formula, space group, theory, remark, volume [Å³/atom], measured
Mn3NiN, Pm-3m, RPBE, doubtful, 11.8, volume 11.74 Å³/atom (diffraction)
CdMgS2, P3m1, PBE, -, 24.6, -